Simulation summary

## SrNi7Al16O32 [C2, no. 5]
r2SCAN+U results
cell volume per atom: 9.7 Å^3/atom

## LiYI4 [P2/c, no. 13]
DFT (r2SCAN) results
cell volume per atom: 40.1 Å^3/atom

## Li3Nd3W2O12 [Ia-3d, no. 230]
DFT (r2SCAN) results
cell volume per atom: 12.2 Å^3/atom

## La23HfAl72 [P-6m2, no. 187]
DFT (r2SCAN) results
cell volume per atom: 22.1 Å^3/atom

## TiRu7O16 [Immm, no. 71]
DFT (r2SCAN) results
cell volume per atom: 10.5 Å^3/atom

## Heusler Co2TiSn
DFT (r2SCAN) results
cell volume per atom: 13.9 Å^3/atom
expt.: volume = 14.02 Å³/atom (diffraction)

## Th2Os2Ga [C2/c, no. 15]
r2SCAN+rVV10 results
cell volume per atom: 21.6 Å^3/atom

## osarsite (OsAsS) [P21/c]
r2SCAN+rVV10 results
cell volume per atom: 16.3 Å^3/atom

## RhSi15C16 [Cm, no. 8]
DFT (r2SCAN) results
cell volume per atom: 10.5 Å^3/atom

## Sc4Bi3 [I-43d, no. 220]
DFT (r2SCAN) results
cell volume per atom: 25.3 Å^3/atom

## PbIn4Te7 [Pmn21, no. 31]
DFT (r2SCAN) results
cell volume per atom: 39.4 Å^3/atom

## Li2AgSn2 [I41/amd, no. 141]
r2SCAN+rVV10 results
cell volume per atom: 20.7 Å^3/atom